DFT results

We ran PBEsol on Ta (space group Im-3m) (+1% biaxial strain in the (001) plane, other dimensions held) and found that its electronic density of states near the Fermi level (within about 0.2 eV) is 1.335 states/eV per atom, its avg. Fermi velocity vF is 5.973 10⁵ m/s, its direction-averaged ωp is 8.882 eV, its ab-plane unscreened plasma frequency is 8.846 eV, its unscreened plasma frequency along c is 8.954 eV and its directionally averaged resistivity–mean free path product is 4.229 10⁻¹⁶ Ω m². In the lab, unstrained Ta (Im-3m) shows a plasma energy of 7.2 eV (295 K, Drude fit).
When NbIr (space group No. 123) is calculated with PBE, the electronic density of states near the Fermi level (within about 0.2 eV) is 0.827 states/eV per atom and the avg. Fermi velocity vF is 6.149 10⁵ m/s.
We ran WC on α-Ta2C (space group P-3m1) (-1.2% biaxial strain in the (0001) plane) and found that its electronic density of states near the Fermi level (within about 0.2 eV) is 0.230 states/eV per atom.
When B2 PdCu (space group No. 221) (at 5 GPa) is calculated with PBEsol (remark: doubtful), the electronic density of states near the Fermi level (within about 0.2 eV) is 0.679 states/eV per atom.
When LiNi2Si (space group No. 225) is calculated with LDA, the electronic density of states near the Fermi level (within about 0.2 eV) is 0.563 states/eV per atom and the avg. Fermi velocity vF is 5.277 10⁵ m/s.
We ran PBEsol on TaNb (space group No. 221) (constrained to the TaMo lattice) and found that its electronic density of states near the Fermi level (within about 0.2 eV) is 1.329 states/eV per atom, its avg. Fermi velocity vF is 5.846 10⁵ m/s, its direction-averaged ωp is 9.932 eV and its directionally averaged resistivity–mean free path product is 3.720 10⁻¹⁶ Ω m².
When Hf2TiCN2 (space group No. 156) is calculated with r²SCAN, the electronic density of states near the Fermi level (within about 0.2 eV) is 0.290 states/eV per atom, the G_Hill is 181.2 GPa, the Hill-averaged Young's modulus is 440.1 GPa, the elastic tensor component C11 is 492.0 GPa, the elastic tensor component C12 is 130.7 GPa and the elastic tensor component C13 is 148.2 GPa.
When NbC (niobium monocarbide) (space group No. 221) is calculated with PBEsol, the electronic density of states near the Fermi level (within about 0.2 eV) is 1.036 states/eV per atom, the elastic tensor component C11 is 297.2 GPa, the elastic tensor component C12 is 182.2 GPa and the elastic tensor component C44 is -1.60 GPa.
When Ru2Cu (space group No. 164) (constrained to the Ru2Ir lattice) is calculated with PBE, the electronic density of states near the Fermi level (within about 0.2 eV) is 1.212 states/eV per atom and the avg. Fermi velocity vF is 3.752 10⁵ m/s.
We ran r²SCAN on LaRhSi3 (space group No. 107) and found that its electronic density of states near the Fermi level (within about 0.2 eV) is 0.335 states/eV per atom, its direction-averaged ωp is 4.232 eV, its ab-plane unscreened plasma frequency is 4.356 eV, its unscreened plasma frequency along c is 3.973 eV, its directionally averaged resistivity–mean free path product is 17.15 10⁻¹⁶ Ω m² and its bulk resistivity × MFP, basal plane is 16.58 10⁻¹⁶ Ω m².
When Li (space group Im-3m) is calculated with PBEsol, the electronic density of states near the Fermi level (within about 0.2 eV) is 0.482 states/eV per atom, the avg. Fermi velocity vF is 8.330 10⁵ m/s, the G_Hill is 4.18 GPa, the Hill-averaged Young's modulus is 11.36 GPa, the elastic tensor component C11 is 14.49 GPa and the elastic tensor component C12 is 13.05 GPa. When it is measured, the shear modulus is 4.2 GPa (β (bcc, A2)), the Young's modulus is 11.5 GPa (bcc), the C11 is 13.5 GPa (cubic, single crystal, 298 K, adiabatic) and the C12 is 11.44 GPa (bcc, single crystal, 298 K).
When tetragonal YC2 (space group I4/mmm) (at 12 GPa) is calculated with PBEsol, the electronic density of states near the Fermi level (within about 0.2 eV) is 0.236 states/eV per atom, the avg. Fermi velocity vF is 9.994 10⁵ m/s, the direction-averaged ωp is 7.463 eV, the ab-plane unscreened plasma frequency is 7.035 eV, the unscreened plasma frequency along c is 8.252 eV and the directionally averaged resistivity–mean free path product is 9.565 10⁻¹⁶ Ω m².
We ran PBEsol on W2VN3 (space group No. 187) (constrained to the Nb2VN3 lattice) and found that its electronic density of states near the Fermi level (within about 0.2 eV) is 0.516 states/eV per atom, its direction-averaged ωp is 5.808 eV, its ab-plane unscreened plasma frequency is 5.751 eV, its unscreened plasma frequency along c is 5.921 eV, its directionally averaged resistivity–mean free path product is 7.375 10⁻¹⁶ Ω m² and its bulk resistivity × MFP, basal plane is 7.556 10⁻¹⁶ Ω m².
We ran PBE on PdTe (palladium monotelluride) (space group No. 194) (constrained to the ScTe lattice) and found that its electronic density of states near the Fermi level (within about 0.2 eV) is 0.639 states/eV per atom.
When MoSiC2 (space group No. 186) is calculated with r²SCAN, the electronic density of states near the Fermi level (within about 0.2 eV) is 0.310 states/eV per atom.
We ran BLYP on NiCuAl (space group No. 107) and found that its electronic density of states near the Fermi level (within about 0.2 eV) is 0.452 states/eV per atom and its avg. Fermi velocity vF is 6.838 10⁵ m/s.
We ran BLYP on CrB-type niobium monoboride and found that its electronic density of states near the Fermi level (within about 0.2 eV) is 0.258 states/eV per atom and its avg. Fermi velocity vF is 5.492 10⁵ m/s.
When PtAg (space group No. 166) (constrained to the PtCu lattice) is calculated with r2SCAN+rVV10, the electronic density of states near the Fermi level (within about 0.2 eV) is 0.335 states/eV per atom and the avg. Fermi velocity vF is 9.240 10⁵ m/s.
We ran PBE on delta-TiH2 (space group Fm-3m) (+1% biaxial strain in the (001) plane) and found that its electronic density of states near the Fermi level (within about 0.2 eV) is 0.540 states/eV per atom, its avg. Fermi velocity vF is 2.045 10⁵ m/s, its direction-averaged ωp is 2.913 eV, its ab-plane unscreened plasma frequency is 2.938 eV, its unscreened plasma frequency along c is 2.863 eV and its directionally averaged resistivity–mean free path product is 12.67 10⁻¹⁶ Ω m².
When BaAu2 (space group No. 191) ((10-10)-plane biaxial strain: -0.5%) is calculated with PBEsol, the electronic density of states near the Fermi level (within about 0.2 eV) is 0.337 states/eV per atom, the avg. Fermi velocity vF is 6.102 10⁵ m/s, the direction-averaged ωp is 4.238 eV, the directionally averaged resistivity–mean free path product is 22.33 10⁻¹⁶ Ω m², the strain energy per atom is 0.214 meV/atom and the direction-averaged in-plane stress σip (positive for tension) is -0.264 GPa.
We ran r²SCAN on TiP-type zirconium monoarsenide (under biaxial strain of +2% in the (0001) plane, other dimensions fixed) and found that its electronic density of states near the Fermi level (within about 0.2 eV) is 0.351 states/eV per atom, its strain energy per atom is 13.38 meV/atom and its direction-averaged in-plane stress σip (positive for tension) is 4.980 GPa.
We ran LDA on MgAgSn (space group F-43m) and found that its electronic density of states near the Fermi level (within about 0.2 eV) is 0.341 states/eV per atom, its avg. Fermi velocity vF is 10.17 10⁵ m/s, its G_Hill is 26.75 GPa, its Hill-averaged Young's modulus is 71.37 GPa, its elastic tensor component C11 is 98.75 GPa and its elastic tensor component C12 is 58.05 GPa.
We ran LDA on TaMo2CN2 (space group No. 187) and found that its electronic density of states near the Fermi level (within about 0.2 eV) is 0.303 states/eV per atom.
When LaLiGe (space group P63mc) is calculated with PBEsol (remark: doubtful), the electronic density of states near the Fermi level (within about 0.2 eV) is 0.127 states/eV per atom.
We ran PBE on 2H-elemental silver and found that its electronic density of states near the Fermi level (within about 0.2 eV) is 0.276 states/eV per atom and its avg. Fermi velocity vF is 13.00 10⁵ m/s.
When W2IrCu (space group Pmm2) (on the lattice of W2IrPt) is calculated with RPBE, the electronic density of states near the Fermi level (within about 0.2 eV) is 0.668 states/eV per atom and the avg. Fermi velocity vF is 3.906 10⁵ m/s.
We ran LAK on NbTaMo2 (space group No. 225) and found that its electronic density of states near the Fermi level (within about 0.2 eV) is 0.670 states/eV per atom and its avg. Fermi velocity vF is 6.940 10⁵ m/s.
When α-magnesium metal ((0001)-plane biaxial strain: +1%) is calculated with PBEsol, the electronic density of states near the Fermi level (within about 0.2 eV) is 0.432 states/eV per atom, the direction-averaged ωp is 7.732 eV, the ab-plane unscreened plasma frequency is 7.587 eV, the unscreened plasma frequency along c is 8.013 eV, the directionally averaged resistivity–mean free path product is 9.488 10⁻¹⁶ Ω m² and the bulk resistivity × MFP, basal plane is 9.783 10⁻¹⁶ Ω m².
When W2Al3 (space group I4/mmm) is calculated with PBEsol, the electronic density of states near the Fermi level (within about 0.2 eV) is 0.486 states/eV per atom, the G_Hill is 65.71 GPa, the Hill-averaged Young's modulus is 173.9 GPa, the elastic tensor component C11 is 190.8 GPa, the elastic tensor component C12 is 165.8 GPa and the elastic tensor component C13 is 118.7 GPa.
When Tc (technetium) (space group No. 225) is calculated with MS2, the electronic density of states near the Fermi level (within about 0.2 eV) is 1.024 states/eV per atom and the avg. Fermi velocity vF is 7.111 10⁵ m/s.
We ran PBE on Zr4CN3 (space group No. 221) (constrained to the Ti4CN3 lattice) and found that its electronic density of states near the Fermi level (within about 0.2 eV) is 0.234 states/eV per atom.
We ran r²SCAN on MnP-type nickel monosilicide (space group No. 62) and found that its electronic density of states near the Fermi level (within about 0.2 eV) is 0.241 states/eV per atom.